Calculated properties

HfN3NbZr in No. 156
functional: PET-OMAD-S (machine-learned potential)
remark: without LO-TO splitting
maximum zone-center phonon frequency (no LO-TO splitting): 560 cm⁻¹

1T-Se2Sn, (0001) biaxial strain, ε∥ = +2%, ε⊥ = 0
functional: vdW-DF
lowest zone-center optical phonon frequency (negative if imaginary): 111.4 cm⁻¹

Si3Ge5 in Pm, +2% biaxial strain in the (010) plane
functional: DFT-PBEsol
cell volume per atom: 22.4 Å³/atom

BiF6Na in No. 148
functional: BLYP
theoretical Eg^dir: 3.108 eV

Sc3V3N8 in P-6
functional: PET-OMAD-S (machine-learned potential)
Hill shear modulus: 10.92 GPa
Young's modulus (Voigt–Reuss–Hill average): 31.82 GPa
stiffness matrix element C11: 126.0 GPa
stiffness matrix element C12: 124.4 GPa
stiffness matrix element C13: 98.20 GPa
stiffness matrix element C33: 231.8 GPa

ordered Al0.75In0.25N in No. 8, +1.5% strain along [010], no Poisson relaxation
functional: DFT-r2SCAN
theoretical Eg^dir: 2.775 eV

ordered In0.4Ga0.6P0.2Sb0.8 in No. 160, -1% equibiaxial strain in (10-10)
functional: DFT-PBE
unit-cell parameter a: 4.436 Å
unit cell dimension c: 53.81 Å
volumetric mass density: 5.244 g/cm³
average nearest-neighbor distance ⟨dNN⟩: 2.630 Å
smallest first-neighbour distance of phosphorus: 2.379 Å
maximum first-shell bond length around phosphorus: 2.646 Å

HfZr2SiO8 in P-4m2, on the lattice of HfZr2TiO8
functional: DFT-PBE
theoretical band gap Eg: 1.22 eV

Li2TaNbO6 in C2, +1% uniaxial strain along [001]
functional: PW91
theoretical band gap Eg: 3.79 eV

Si2Ti in No. 71
functional: DFT-PBEsol
cell volume per atom: 13.8 Å³/atom
experimental value: Si2Ti (Fddd): volume 14.14 Å³/atom (diffraction)

InS in No. 187
functional: PET-MAD-S 1.6+D3(BJ) (machine-learned potential)
remark: without LO-TO splitting
maximum zone-center phonon frequency (no LO-TO splitting): 304 cm⁻¹
experimental value: InS (Pnnm): highest zone-centre phonon 317.6 cm⁻¹ (single crystal, 300 K, Raman scattering)

Ni5Zn2Al3 in P4/mmm, +2% biaxial strain in the (100) plane, other dimensions held
functional: DFT (LDA)
theoretical band gap Eg: 0.00 eV

Ag3Ni in No. 25
functional: DFT-PBEsol
density of states within about 0.2 eV of the Fermi energy: 0.586 states/eV per atom

La2Li2O10Ti3 in No. 139, under 16 GPa pressure
functional: DFT-PBEsol
relative volume variation: -11.58 %

NiO3Y in No. 221, under 3 GPa pressure
functional: DFT-PBE
density of states within about 0.2 eV of the Fermi energy: 0.220 states/eV per atom

GeSb2Te4, sheet
functional: DFT-PBE
E_vac − E_VBM: 4.93 eV

GaSb
functional: DFT-r2SCAN
Hill shear modulus: 31.88 GPa
Young's modulus (Voigt–Reuss–Hill average): 79.45 GPa
stiffness matrix element C11: 83.50 GPa
stiffness matrix element C12: 36.41 GPa
stiffness matrix element C44: 39.06 GPa
experimental value: shear modulus 35.4 GPa (zincblende, isotropic polycrystal average), Young's modulus 76 GPa (sphalerite), C11 89.7 GPa (302 K, ultrasonic pulse-echo), C12 40.3 GPa (at 298 K, from ultrasonic wave velocities), C44 43.2 GPa (cubic)

Pb4Zr2Sb2O13 in Imm2, -2.4% uniaxial strain along [100]
functional: PET-OMat-S (machine-learned potential)
E_strained − E_unstrained: 4.902 meV per atom
uniaxial stress (tension positive): -4.468 GPa

Co7Fe8Ni in No. 123, -1% equibiaxial strain in (001)
functional: DFT-PBE
strain component in the direction normal to (001): 1.469 %

Ba3O9SnTi2 in No. 65
functional: DFT-PBEsol
theoretical Eg^dir: 2.422 eV

BiLa2Sb in No. 166
functional: DFT-r2SCAN
remark: doubtful: it includes the strain energy of another functional's geometry
formation energy per atom: -1.42 eV atom⁻¹

Cl6Cs2InLi in No. 123, ε_[110] = +3.6%, uniaxial
functional: HSE06@PBE
theoretical Eg^dir: 2.397 eV

Mo2O11V2 in No. 166
functional: HSEsol
theoretical Eg^dir: 1.689 eV

MoFe2Al in I4/mmm, -4.5% biaxial strain in the (001) plane, other dimensions held
functional: DFT-r2SCAN
net spin moment: 0.00 μB per atom

AsBiPd2Sr in No. 107, with the lattice vectors of SrPd2AsSb
functional: DFT-r2SCAN
average nearest-neighbor distance ⟨dNN⟩: 2.709 Å
⟨d⟩ from the Bi site to its 5 NNs: 2.735 Å

15R-CSi
functional: PET-OMat-S (machine-learned potential)
cell volume per atom: 10.5 Å³/atom
experimental value: CSi (P3m1): volume 10.34 Å³/atom (diffraction)

ordered Zr0.5Ti0.5H in No. 47
functional: DFT-PBEsol
density of states within about 0.2 eV of the Fermi energy: 0.575 states/eV per atom
average vF: 2.908 10⁵ m/s

HfNbP2 in No. 164, ordering with P-3m1 symmetry, 25% of pairs unlike
functional: DFT-PBEsol
cell volume per atom: 16.7 Å³/atom

Co2Ge4NiPd in No. 6, -0.75% equibiaxial strain in (001)
functional: DFT-PBEsol
density of states within about 0.2 eV of the Fermi energy: 0.403 states/eV per atom
E_strained − E_unstrained: 1.217 meV per atom
half-trace of the in-plane stress tensor (compression negative): -1.849 GPa

cubic NSc
functional: CHGNet 0.3.0 (machine-learned potential)
Hill shear modulus: 66.87 GPa
Young's modulus (Voigt–Reuss–Hill average): 177.5 GPa
stiffness matrix element C11: 240.6 GPa
stiffness matrix element C12: 136.7 GPa
stiffness matrix element C44: 79.16 GPa
Poisson's ratio νH in the Hill approximation: 0.327

CuInO8W2 in No. 15, [001], [010] shear strain component = +6.75%
functional: DFT-PBEsol
average nearest-neighbor distance ⟨dNN⟩: 1.897 Å
smallest first-neighbour distance of oxygen: 1.813 Å
maximum first-shell bond length around oxygen: 2.293 Å

FePd3B4 in Pm
functional: DFT-PBEsol
net spin moment: 0.12 μB per atom